compound & symmetry & system & functional & remark & result & expt. \\
\hline
CsRbSnI$_6$ & F-43m & - & MACE-MPA-0 (machine-learned potential) & - & V/N 47.3 Å³/atom & - \\
Ti$_5$C$_2$N$_3$ & I4/mmm & $\mathrm{W_{Ti}}$ center (next to 1 C and 5 N), 10% W-doped & GGA-PBE & - & unit cell dimension a 3.031 Å; cell parameter along the c axis 21.48 Å; mean dopant–neighbour distance over the 6 closest atoms 2.150 Å; ΔV/V (per-atom volumes) 0.547 % & - \\
Mn3Ir & P63/mmc & (0001) surface, 5.9 Å film & LDA & doubtful & near-Fermi-level density of states (DOS, window half-width ≈ 0.2 eV) 1.648 states/eV per atom & - \\
KIF$_4$ & Fmmm & $\mathrm{Te_{I}}$ center, 1/4 substitution & PET-OMat-S+D3(BJ) (machine-learned potential) & - & energy of substitution -0.74 eV & - \\
InGa$_5$N$_6$ & P3m1 & $\mathrm{O_{N}}$ center (site 1 of 6), 1/18 substitution & GGA-PBE & - & energy of substitution -1.25 eV & - \\
zircon-type LuVO$_4$ & - & (110) face, thickness t = 5.0 Å & BLYP & - & E$_{vac}$ − E$_{CBM}$ 4.17 eV & - \\
SnSb$_2$Te$_4$ & R-3m & - & r²SCAN & - & theoretical band gap 0.27 eV & - \\
ordered Ga$_{0.2}$Al$_{0.8}$P & I-4 & $\mathrm{Se_{P}}$ center (next to 4 Al), 1/15 substitution & GGA-PBEsol & - & unit cell dimension a 8.631 Å; cell parameter along the c axis 5.497 Å; mean dopant–neighbour distance over the 4 closest atoms 2.517 Å; ΔV/V (per-atom volumes) 0.349 % & - \\
InGa2Bi3 & P3m1 & Sn substituting for Ga (site 1 of 2), 25% Sn & GGA-PBEsol & - & near-Fermi-level density of states (DOS, window half-width ≈ 0.4 eV) 0.228 states/eV per atom & - \\
Hf2ZrTiO8 & Pmm2 & - & HSE06 & - & theoretical band gap 4.93 eV & - \\
rutile-type SiO$_2$ & - & $\mathrm{N_{O}}$ center, 12.5% N-doped & LDA & doubtful: the moment doesn't fit the electron count, so bands are partly filled on this k-mesh & net spin magnetic moment per cell 0.875 Bohr magnetons; maximum atom-resolved spin moment 0.469 Bohr magnetons & - \\
Mo$_3$Se$_2$S$_4$ & P1 & - & PBE+D3(BJ) & - & E$_{form}$ -0.90 eV/atom & - \\
NaHg & - & (001)-oriented film, film thickness ~8 Å & GGA-PBE & - & unit cell dimension a 7.269 Å; lattice parameter b 10.91 Å; average nearest-neighbor distance 3.136 Å; height difference Δz between the highest and lowest atoms 5.615 Å & - \\
TiVGe$_2$ & Imm2 & (100) face, thickness t = 4.8 Å & GGA-PBEsol & - & near-Fermi-level density of states (DOS, window half-width ≈ 0.2 eV) 0.926 states/eV per atom & - \\
ordered GaP$_{0.4}$As$_{0.6}$ & R3m & $\mathrm{Sb_{As}}$ center (site 2 of 3), 1/12 substitution & GGA-PBEsol & - & theoretical largest spacing between adjacent energy levels near the Fermi level 0.595 eV; theoretical occupied-unoccupied gap 0.595 eV & undoped GaP0.4As0.6 (alloy, F-43m): band gap = 1.91 eV (300 K) \\
ordered Zr$_{0.5}$Ti$_{0.5}$O$_2$ & P2/c & (001) face, thickness t = 10.2 Å & r²SCAN & - & E$_{vac}$ − E$_{CBM}$ 3.62 eV & - \\
Cs2SnBrI5 & I4mm & Nb substituting for Sn, 1 in 4 & r²SCAN & - & net spin magnetic moment per cell 0.973 Bohr magnetons; maximum atom-resolved spin moment 0.651 Bohr magnetons & - \\
HfGe2 & Cmcm & (001) surface, 5.6 Å film & r²SCAN & - & electron work function 4.30 eV & - \\
CeZr$_3$O$_8$ & Pm-3m & - & r²SCAN & doubtful: it includes the strain energy of another functional's geometry & E$_{form}$ -3.72 eV/atom & - \\
ordered Sn$_{0.5}$Ge$_{0.5}$Se & Pmc2$_1$ & 2D slab, 4 monolayers & rev-vdW-DF2 & - & average nearest-neighbor distance 2.643 Å; height difference Δz between the highest and lowest atoms 19.73 Å; mean interlayer distance 5.628 Å & - \\
LaPt$_3$Ga$_2$ & P6/mmm & - & GGA-PBEsol & - & near-Fermi-level density of states (DOS, window half-width ≈ 0.4 eV) 0.389 states/eV per atom & - \\
As & - & 2D slab & r²SCAN & doubtful: the cell's symmetry or starting geometry may have kept it from a lower structure & ionisation energy 4.25 eV & - \\
ZrSiO4 & I41/amd & (110) surface, 4.6 Å film & LDA & - & ionisation energy 8.07 eV & - \\
ordered NaZn$_{0.5}$Hg$_{0.5}$H$_3$ & Fm-3m & - & WC & - & theoretical band gap 0.00 eV & - \\
Sc4Au4SnGe3 & P-43m & - & GGA-PBEsol & doubtful: the gap is so narrow that the bands may be inverted & m$_e$* 0.58 mₑ & - \\
zinc-blende AlAs & F-43m & (110) surface, 6.1 Å film & PBEsol+D3 & - & ionisation energy 5.29 eV & AlAs (F-43m): ionisation energy = 6 eV \\
MoSi2-type Ti2Zn & I4/mmm & Cu substituting for Zn, 1 in 9 & GGA-PBEsol & - & unit cell dimension a 2.948 Å; cell parameter along the c axis 10.75 Å; mean dopant–neighbour distance over the 12 closest atoms 2.784 Å; ΔV/V (per-atom volumes) -0.593 % & - \\
GaAlNAs & P3m1 & - & GGA-PBEsol & doubtful & near-Fermi-level density of states (DOS, window half-width ≈ 0.4 eV) 0.145 states/eV per atom & - \\
ordered In$_{0.25}$Al$_{0.75}$P & I-42m & neutral $\mathrm{V_{Al}}$ center (site 2 of 2), cell size N$_{atoms}$ = 32 & HSE06 & doubtful & net spin magnetic moment per cell 0.971 Bohr magnetons & - \\
ordered Sn$_{0.5}$Ge$_{0.5}$TiO$_4$ & P3 & - & SevenNet-0 (machine-learned potential) & - & V/N 23.8 Å³/atom & - \\
ZnInAlO4 & Imma & Cd substituting for In, 1 in 4 & r2SCAN+rVV10 & - & net spin magnetic moment per cell 1 Bohr magnetons; maximum atom-resolved spin moment 0.162 Bohr magnetons & - \\
NiSi & Pmmn & neutral $\mathrm{V_{Si}}$ center, supercell size: 32 atoms, chemical potential limit: Ni-rich & r²SCAN & - & formation enthalpy 0.27 eV & - \\